Calculated properties

HSE06 run on bcc Ta, +1% biaxial strain parallel to (111) finished: cell volume per atom = 18 Å³/atom; vs experiment: unstrained Ta (Im-3m): volume 18.01 Å³/atom (diffraction)
r²SCAN run on CdKFBrCl (space group P1) finished: cell volume per atom = 27 Å³/atom